Calculated properties

DFT-PBEsol predicts that ordered W₀.₅Mo₀.₅ (Cmmm) has a cell volume per atom of 15.4 Å^3/atom.
PET-MAD-S 1.6+D3(BJ) (machine-learned potential) predicts that zinc-blende AlP (+1.5% uniaxial strain along [001]) has a cell volume per atom of 20.3 Å^3/atom.
DFT (LDA) gives orthorhombic Co₂P a cell volume per atom of 10.0 Å^3/atom. Experimentally, Co2P (Pnma) has a volume of 10.92 Å³/atom (diffraction).
DFT-r2SCAN gives Rh₃YC (Pm3̄m) a cell volume per atom of 14.4 Å^3/atom.
TPSS predicts that Sn₂In₂Ag (Fmm2) has a cell volume per atom of 24.6 Å^3/atom.
GFN1-xTB (tight binding) predicts that ordered Ge₀.₂Si₀.₈ (R3m) (+1.5% uniaxial strain along [11-20]) has a cell volume per atom of 22.6 Å^3/atom.
rev-vdW-DF2 predicts that GeSb₂Se₂Te₂ (R3m) (+0.8% biaxial strain in the (0001) plane) has a cell volume per atom of 28.7 Å^3/atom.
r²SCAN+D4 gives Mg2SbTe2 (P63/mmc) a cell volume per atom of 28.3 Å^3/atom.
DFT-PBEsol gives fcc Al a cell volume per atom of 16.1 Å^3/atom. Measurements on it find a volume of 16.60 Å³/atom (diffraction).
PET-OMat-S (machine-learned potential) gives CoGaSn (I4mm) a cell volume per atom of 18.0 Å^3/atom.
DFT (LDA) predicts that PbCaZr2O6 (P4/mmm) has a cell volume per atom of 13.6 Å^3/atom.
DFT-PBE predicts that ordered AlAs₀.₅Sb₀.₅ (P3m1) has a cell volume per atom of 26.8 Å^3/atom.
MEAM (force field) gives B1 AlN (-3% biaxial strain in the (001) plane) a cell volume per atom of 8.3 Å^3/atom. As measured, unstrained AlN (P63mc) has a volume of 10.43 Å³/atom (diffraction).
DFT-PBE predicts that Ho3Mn4Ge6 (I4/mmm) has a cell volume per atom of 18.0 Å^3/atom.
PBE+U gives TlMnAgO₃ (Pnma) a cell volume per atom of 17.8 Å^3/atom.
DFT-PBEsol gives RhMnLiO₄ (Imma) (+1% uniaxial strain along [100]) a cell volume per atom of 10.2 Å^3/atom.
DFT-PBEsol gives ZnCoTe₂ (P4̄m2) (+3% biaxial strain in the (001) plane) a cell volume per atom of 26.0 Å^3/atom.
MACE-MPA-0 (machine-learned potential) gives RuTa₂CN₂ (Cm) a cell volume per atom of 11.4 Å^3/atom.
DFT-PBEsol gives ordered Zn₀.₅Cd₀.₅O (P4/mmm) a cell volume per atom of 11.6 Å^3/atom.
rSCAN predicts that Sn4PbGe5 (R3m) has a cell volume per atom of 29.7 Å^3/atom.
MEAM (force field) gives NiFe₂ (I4/mmm) (started as I4/mmm) a cell volume per atom of 11.6 Å^3/atom.
PET-OMAD-S (machine-learned potential) gives AlCoTi₄N₂ (P6̄m2) (at 1.5 GPa) a cell volume per atom of 11.9 Å^3/atom.
MACE-MPA-0 (machine-learned potential) gives Ca2VN3 (C2/c) (at 6 GPa) a cell volume per atom of 13.3 Å^3/atom. In the lab, Ca2VN3 (C2/c) at ambient pressure shows a volume of 14.09 Å³/atom (293 K, diffraction).
PBE+D3(BJ) predicts that Al₄Sr (I4/mmm) has a cell volume per atom of 21.6 Å^3/atom.